Calculated properties

PET-OMAD-S+D3(BJ) (machine-learned potential) predicts that SnO2 (stannic oxide) (P6222) has a cell volume per atom of 22.1 A^3/atom. In experiments on SnO2 (P42/mnm), the volume is 11.92 Å³/atom (diffraction). DFT-PBEsol gives In4GaAlSb6 (Cm) a cell volume per atom of 32.7 A^3/atom. DFT-PBEsol gives YScTa2O8 (P2) (+1% biaxial strain in the (001) plane) a cell volume per atom of 12.2 A^3/atom. DFT-PBEsol gives ordered Mg0.25Cd0.5Zn0.25O (Cm) (-2.25% uniaxial strain along [100]) a cell volume per atom of 13.8 A^3/atom. DFT (LDA) gives ordered Ge0.75Sn0.25S0.5Te0.5 (P4/mmm) a cell volume per atom of 23.7 A^3/atom. DFT-PBEsol predicts that NaCl-type tin(II) sulfide (+2% biaxial strain in the (001) plane) has a cell volume per atom of 24.4 A^3/atom. In the lab, unstrained SnS (Fm-3m) shows a volume of 24.39 Å³/atom (diffraction). MACE-MPA-0 (machine-learned potential) gives ordered Zr0.5Ti0.5Si (Cmmm) a cell volume per atom of 16.4 A^3/atom. DFT-PBEsol gives SnS2 (tin(IV) sulfide) (Fd-3m) a cell volume per atom of 23.1 A^3/atom. DFT-PBE gives MoCuCo2 (P4/mmm) a cell volume per atom of 12.0 A^3/atom. PBE+D3(BJ) predicts that Sn3MgO4 (Amm2) (+0.8% biaxial strain in the (001) plane) has a cell volume per atom of 17.5 A^3/atom. PET-OMAD-S (machine-learned potential) gives Sr2BiNbO6 (P4/mmm) a cell volume per atom of 15.0 A^3/atom. DFT-PBE gives FeCo3 (P-6m2) a cell volume per atom of 11.1 A^3/atom. PET-OMAD-S (machine-learned potential) gives Mg6WSO12 (R-3) a cell volume per atom of 10.2 A^3/atom. SCAN gives In6TeO12 (R-3) a cell volume per atom of 12.3 A^3/atom. DFT (r2SCAN) gives LiV2O4 (Fd-3m) (+0.75% biaxial strain in the (001) plane) a cell volume per atom of 10.0 A^3/atom. When unstrained LiV2O4 (Fd-3m) is measured, the volume is 10.00 Å³/atom (295 K, diffraction). rigid-ion Morse (force field) predicts that ordered SrZr0.5Ti0.5O3 (I4/m) (+1.5% biaxial strain in the (001) plane) has a cell volume per atom of 13.3 A^3/atom. DFT (LDA) gives CuZnO2 (R-3m) (at 12 GPa) a cell volume per atom of 8.8 A^3/atom. DFT-PBEsol gives BaCdSb2 (I4/mmm) a cell volume per atom of 30.7 A^3/atom. DFT-PBE gives La5AgPb3 (P63/mcm) a cell volume per atom of 32.7 A^3/atom. Stillinger-Weber (force field) gives ordered CdS0.5Se0.5 (P3m1) (-2.4% biaxial strain in the (0001) plane) a cell volume per atom of 25.3 A^3/atom. MACE-MPA-0 (machine-learned potential) predicts that Fe4Co3Pd (Cmmm) has a cell volume per atom of 12.3 A^3/atom. MACE-MPA-0 (machine-learned potential) gives ordered Hf0.5Ti0.5VO4 (Cmm2) a cell volume per atom of 11.1 A^3/atom. DFT-PBE gives Pt2Si (diplatinum silicide) (I4/mmm) a cell volume per atom of 15.8 A^3/atom. In experiments on it, the volume is 15.49 Å³/atom (diffraction). PET-OMat-S (machine-learned potential) predicts that TaMo2CN2 (Cm) (+1.6% biaxial strain in the (100) plane) has a cell volume per atom of 10.8 A^3/atom.